| Crystal | Symmetry | Functional | Remark | Result | observed |
|---|---|---|---|---|---|
| C20H18B2N2O12 | P-1 | r²SCAN+rVV10 | - | energy above the convex hull 205 meV atom⁻¹; cohesive energy (E_coh) 5.27 eV per atom; crystallographic density Dx 1.68 g/cm3 | - |
| Pt1 Ru5 V6 | Cmmm | DFT-r2SCAN | - | magnetization M 0.6 μ_B/atom | - |
| Ti3WAl | C2/m | DFT-r2SCAN | - | elastic modulus c46 6.9 GPa | - |
| Cr2 Hg2 S6 Ta1 | C2/m | r²SCAN+rVV10 | - | enthalpy of formation -0.8 eV per atom | - |
| Ag1 Cu7 | Fm-3m | DFT-r2SCAN | - | Cu 3d projected DOS at the Fermi level (states/eV per Cu atom) 0.091; Ag 4d projected DOS at the Fermi level (states/eV per Ag atom) 0.062 | - |
| Br6 Ni1 Rb1 Rh1 | P312 | r²SCAN+U+rVV10 | - | depth of the other spin channel's band edge below the valence band maximum 0.01 eV; CBM offset between the two spin channels 0.02 eV | - |
| Ag3 Ba1 Ga1 | Fmm2 | DFT-r2SCAN | - | calculated energy gap 0.0 eV | - |
| Co1 F6 Zn1 | P-31c | r²SCAN+U | - | electron effective mass in the ab plane 35 m_e; me* along c 46 m_e | - |
| UTeBr3 | P2/c | r²SCAN+rVV10 | - | magnetization M 0.4 μ_B/atom | - |
| Ta3Ag | Cmmm | DFT-r2SCAN | - | main component Vzz of the EFG tensor at Ag -9.04 ×10²¹ V/m²; asymmetry parameter of the electric field gradient at Ag 0.66 | - |
| C4 Hf1 Nb1 Ti2 | P2/m | DFT-r2SCAN | - | cell volume per atom 11 Å³/atom | - |
| cubic antiperovskite Sr3SiO | Pm-3m | r²SCAN+rVV10 | - | enthalpy of formation -1.5 eV per atom | - |
| Ag7 Ga2 Sn2 Zn1 | Cmmm | DFT-r2SCAN | - | hyperbolic spectral bandwidth Δ(ħω) 0.00 eV; mean interband ε″ (800–2500 nm) 43 | - |
| Br1 Cl1 Cs1 H1 | Ima2 | r²SCAN+rVV10 | - | energy above the convex hull 3 meV atom⁻¹; cohesive energy (E_coh) 2.84 eV per atom; crystallographic density Dx 3.30 g/cm3 | - |
| Mg1 Pd2 Sn2 | Pmmn | DFT-r2SCAN | - | N(EF) 0.29 per eV per atom | - |
| Ba1 Co1 O6 Sr1 W1 | R3m | r²SCAN+U | - | hole eff. mass (ab plane) 5.1 m_e; hole effective mass along the c axis 8.0 m_e | - |
| Li3CmI6 | C2 | r²SCAN+rVV10 shifted to the HSE06 gap | - | refractive index at 589 nm approximately along c* 2.05; n(589 nm) at 5° from the a axis 2.07; refractive index along the b axis at 589 nm 2.07 | - |
| Cr1 Hf1 Na1 O4 | Imma | r²SCAN+U | - | magnetization M 0.0 μ_B/atom | - |
| Sr2GaSbO6 | Fm-3m | DFT-HSE06 | - | calculated minimum direct energy gap 2.96 eV; calculated band-gap energy (incl. SOC) 2.96 eV; calculated spin-orbit-corrected direct band-gap energy 2.96 eV | Sr2GaSbO6 (B-site ordered tetragonal double perovskite, I4/m): band gap 3.83 eV (powder, 300 K, diffuse reflectance) |
| P1 Pa4 S1 Se2 | P2/m | DFT-r2SCAN | - | Pa-site μ_spin magnitude (incl. SOC) 0.00 μ_B; net spin moment μS from a spin-orbit calculation 0.00 μB per formula unit | - |
| As1 Ca4 N1 Sb1 | Cmcm | r²SCAN+rVV10 | - | calculated energy gap 0.0 eV | - |
| IrBr3 (iridium(III) bromide) | C2/m | r²SCAN+rVV10 | - | Ir 5d orbital occupancy per atom 7.6; normalized first moment of the occupied Ir 5d projected density of states about the VBM -2.42 eV; Br 4p orbital occupancy per atom 5.2; normalized first moment of the occupied Br 4p projected density of states about the VBM -3.41 eV | - |
| Ni8Ga | I4/mmm | DFT-r2SCAN | - | main component Vzz of the EFG tensor at Ga 0.13 ×10²¹ V/m²; asymmetry parameter of the electric field gradient at Ga 0.00; Ga quadrupolar coupling magnitude 0.558 MHz; highest nuclear quadrupole resonance frequency of gallium 0.279 MHz | - |
| Al2 Ge1 Sn1 Sr3 | Imm2 | DFT-r2SCAN | metallic, and in good metals electrons carry most of the heat | ratio of bulk modulus to shear modulus 1.37; vl 4.52 km/s; speed of sound (transverse waves) 2.75 km/s; vm 3.04 km/s; Debye temperature (ΘD) 291 K; minimum phonon thermal conductivity 0.58 W/mK | - |
| F6 Mn2 Zn1 | P4_2/mnm | r²SCAN+U | - | ratio of bulk modulus to shear modulus 3.22; vl 5.84 km/s; speed of sound (transverse waves) 2.74 km/s; vm 3.08 km/s; Debye temperature (ΘD) 394 K; minimum phonon thermal conductivity 1.2 W/mK | - |
| La8 O1 P3 S4 | R-3m | r²SCAN+rVV10 | - | small-sphere absorption in water over the 400–700 nm range 11 μm²/μm³; small-sphere absorption in water over the 700–1350 nm range 30 μm²/μm³ | - |
| Br1 Cl1 Cr2 S2 | Pmm2 | r²SCAN+rVV10 | - | Cl 3p orbital occupancy per atom 5.4; normalized first moment of the occupied Cl 3p projected density of states about the VBM -3.24 eV | - |
| In2 Sn1 Te4 U1 | P2/m | r²SCAN+rVV10 | - | magnetization M 0.0 μ_B/atom | - |
| Ca1 Ge2 O7 Pu1 | C2 | DFT-r2SCAN | - | hole effective density of states (Nv) at 300 K 3e+20 per cm³; energy offset ΔE to the next same-spin valence band 0.19 eV; energy separation between the spin-up and spin-down valence-band maxima 1.54 eV | - |
| Co3 Ni1 Se8 | C2/m | r²SCAN+rVV10 | - | magnetization M 0.0 μ_B/atom | - |
| Sr2AgGa3 | Fmmm | DFT-r2SCAN | - | reflectance dip wavelength 430 nm; reflectivity at the bottom of the spectral dip 28 % | - |
| Ca2 F8 Si1 | C2/m | DFT-HSE06 | - | calculated energy gap 9.6 eV | - |